Young's modulus: calculated and measured

β-BBO (BaB2O4)
- calculated, r2SCAN meta-GGA: 33 GPa
- experiment: 30 GPa (β)

cubic BaZrO3 (Pm-3m)
- calculated, DFT (PBEsol): 245.6 GPa
- calculated, DFT-LDA: 260 GPa
- calculated, HSE06 hybrid DFT: 253 GPa
- calculated, PBE0: 254 GPa
- calculated, DFT (PBE): 230.6 GPa
- experiment: 243 GPa
- experiment: 240.5 GPa (polycrystal, 96% dense, 298 K)

X2-Y2SiO5 (C2/c)
- calculated, r2SCAN+rVV10: 155 GPa
- calculated, r2SCAN meta-GGA: 155 GPa
- experiment: 155 GPa (polycrystal, impulse excitation)
- experiment: 123 GPa (X2, ceramic)

wurtzite AlN
- calculated, DFT-LDA: 310.8 GPa
- calculated, r2SCAN meta-GGA: 329.3 GPa
- calculated, HSE06 hybrid DFT: 326 GPa
- calculated, DFT (PBEsol): 299.9 GPa
- calculated, PBE0: 327 GPa
- experiment: 320 GPa (295 K, ultrasonic pulse-echo overlap)
- experiment: 310 GPa (hexagonal)
- experiment: 345 GPa (bulk value)
- experiment: 350 GPa (hexagonal, ceramic)